* Hf3ZrO8 (I-42m): PBEsol (remark: without LO-TO splitting) highest zone-center phonon frequency 707 cm⁻¹
* In4S5Se (C2), +1% uniaxial strain along [100]: r2SCAN (remark: without LO-TO splitting) highest zone-center phonon frequency 332 cm⁻¹
* AgCo2Al3 (P2/m): PET-OMat-S (machine-learned potential) (remark: without LO-TO splitting) highest zone-center phonon frequency 351 cm⁻¹
* Cs2SiF6 (Fm-3m): PBEsol (remark: without LO-TO splitting) highest zone-center phonon frequency 710 cm⁻¹ [experimental value: highest zone-centre phonon = 723 cm⁻¹ (powder, infrared absorption in Nujol mull)]
* Co3Au3Sn2 (Amm2): MACE-MPA-0 (machine-learned potential) (remark: without LO-TO splitting) highest zone-center phonon frequency 215 cm⁻¹
* GaSe, sheet, +2.25% in-plane biaxial strain: vdW-DF2 (remark: without LO-TO splitting) highest zone-center phonon frequency 269 cm⁻¹
* Al3Ga2P3As2 (R3m): PET-OMat-S (machine-learned potential) (remark: without LO-TO splitting) highest zone-center phonon frequency 439 cm⁻¹
* InGaSe2 (R3m), at 6 GPa: rVV10 (remark: without LO-TO splitting) highest zone-center phonon frequency 277 cm⁻¹